## 2H-WSe2 [P63/mmc], -0.5% biaxial strain in the (0001) plane
HSE06@PBE results
theoretical VBM–CBM gap: 1.27 eV
observed: WSe2 (P63/mmc): band gap 1.2 eV (n-type)

## Sb10Te3 [R-3m]
HSE03 results
theoretical VBM–CBM gap: 0.00 eV

## InBAs2 [P3m1]
MS2 results
theoretical VBM–CBM gap: 0.00 eV

## cesium oxide [R-3m], +3% [1-100] uniaxial strain, lateral dimensions fixed
HSE06@PBE results
theoretical VBM–CBM gap: 1.74 eV
observed: unstrained Cs2O (R-3m): band gap 2.0 eV

## strontium peroxide [I4/mmm]
r2SCAN meta-GGA results
theoretical VBM–CBM gap: 3.49 eV

## luzonite-type In3GaAs4 [P-43m]
HSE06 hybrid DFT results
theoretical VBM–CBM gap: 0.63 eV
observed: In0.75Ga0.25As (alloy, F-43m): band gap 0.57 eV (12 K, band-to-band photoluminescence peak)

## Zr2SiPb [Pmn21], ε_[010] = -2%, uniaxial
DFT (PBEsol) results
theoretical VBM–CBM gap: 0.00 eV

## ScInAlN3 [Cm]
DFT (PBE) results
theoretical VBM–CBM gap: 1.71 eV

## Pb2ZrRuO6 [P4mm]
RPBE results
theoretical VBM–CBM gap: 0.00 eV

## cubic rubidium germanium iodide
HSE06 hybrid DFT results
theoretical VBM–CBM gap: 0.49 eV

## SnSiGe2 [Cm], under biaxial strain of +2% in the (001) plane, other dimensions fixed
PBE0 results
theoretical VBM–CBM gap: 1.15 eV

## ZrTi3O8 [C222]
GFN1-xTB (tight binding) results
theoretical VBM–CBM gap: 1.73 eV